Simulation summary

* V$_{5}$Mo in P$\bar{3}$m1, no. 164: PET-OMAD-S (machine-learned potential) volume 13.3 Å3/atom
* Ni$_{3}$Ga$_{2}$Al in P4/mmm, no. 123: HSE06 volume 11.9 Å3/atom
* Ga$_{2}$Al$_{3}$P$_{4}$As in Imm2, no. 44, P = 4 GPa: GFN1-xTB (tight binding) volume 20.8 Å3/atom
* In$_{2}$Al$_{3}$P$_{5}$ in I$\bar{4}$m2, no. 119, P = 1 GPa: HSE06 volume 22.2 Å3/atom
* Na$_{2}$Se in P$\bar{3}$m1, no. 164: HSE06 volume 31.6 Å3/atom [measured: Na2Se (Fm-3m): volume = 26.31 Å³/atom (diffraction)]
* RbCsAgAu$_{3}$P$_{2}$ in Cm, no. 8: TM volume 31.0 Å3/atom
* La$_{3}$SbBiAs in C2/c, no. 15, P = 1.5 GPa: HISS+SOC volume 32.8 Å3/atom
* Nb$_{2}$Ru in I4/mmm, no. 139: LDA volume 15.8 Å3/atom
* PbSiO$_{4}$ in C222$_{1}$, no. 20: PBEsol volume 15.0 Å3/atom
* MgSc$_{4}$Zr in P4/mmm, no. 123: PBEsol volume 23.0 Å3/atom
* Ag$_{2}$Au in Cmcm, no. 63: r²SCAN+rVV10 volume 17.1 Å3/atom
* Sc$_{2}$Si in P4/nmm, no. 129: LDA volume 19.0 Å3/atom
* CsAlSe$_{3}$ in Cc, no. 9, biaxially strained by +0.8% in the (001) plane: r2SCAN (remark: doubtful: two programs disagree under PBEsol) volume 34.3 Å3/atom
* half-Heusler HfPtGe, P = 5 GPa: SCAN volume 18.2 Å3/atom
* SnSTe in P-3m1: LDA volume 25.5 Å3/atom
* MgMnSn in P4/nmm, no. 129: optPBE-vdW volume 20.4 Å3/atom
* FeO$_{2}$ in P4$_{2}$nm, no. 102, uniaxially strained by -0.8% along [100]: MACE-MPA-0+D3(BJ) (machine-learned potential) volume 10.4 Å3/atom [measured: unstrained FeO2 (P1): volume = 14.21 Å³/atom (diffraction)]
* wurtzite CdO, biaxially strained by +4.5% in the (10$\bar{1}$0) plane: HSE06 volume 16.7 Å3/atom [measured: unstrained CdO (Fm-3m): volume = 12.94 Å³/atom (diffraction)]
* Mg2Cd2HgTe5 in R3m: r2SCAN volume 34.7 Å3/atom
* CrB-type VB: r2SCAN volume 9.0 Å3/atom [measured: volume = 9.16 Å³/atom (295 K, diffraction)]
* Au2ZnSiS2Te2 in C2: vdW-DF-C09 volume 25.5 Å3/atom
* LaNi$_{2}$P$_{2}$ in I4/mmm, no. 139: r2SCAN volume 15.4 Å3/atom [measured: volume = 15.47 Å³/atom (diffraction)]
* SnSi$_{6}$C in P3m1, no. 156, P = 10 GPa: PBEsol volume 17.2 Å3/atom
* RbKMg$_{2}$As$_{2}$ in P4mm, no. 99: PBEsol+D3(BJ) volume 25.7 Å3/atom
* BeAg2PbO4 in I-4, #82: r2SCAN volume 13.5 Å3/atom
* Hf$_{5}$ScRu$_{4}$Ga$_{2}$ in I4/mmm, no. 139: OFR2 volume 16.9 Å3/atom
* 8H-ZnS in P63mc, +1.6% biaxial strain in the (11-20) plane: vdW-DF-C09 volume 20.1 Å3/atom [measured: unstrained ZnS (8-layer polytype, P63mc): volume = 19.71 Å³/atom (diffraction)]
* Cd$_{3}$SnS$_{2}$Se$_{2}$ in Cmmm, no. 65: PET-MAD-S 1.6 (machine-learned potential) volume 22.6 Å3/atom
* Li$_{2}$H$_{6}$S$_{3}$O in Cm, no. 8: r²SCAN+D3(BJ) volume 13.4 Å3/atom
* BaAgO$_{4}$ in P$\bar{1}$, no. 2: LDA+U volume 14.8 Å3/atom
* Tl$_{4}$SbBi$_{3}$ in P$\bar{4}$3m, no. 215: rSCAN volume 40.5 Å3/atom
* HfNi$_{2}$Si$_{2}$ in I4/mmm, no. 139: MS0 volume 13.2 Å3/atom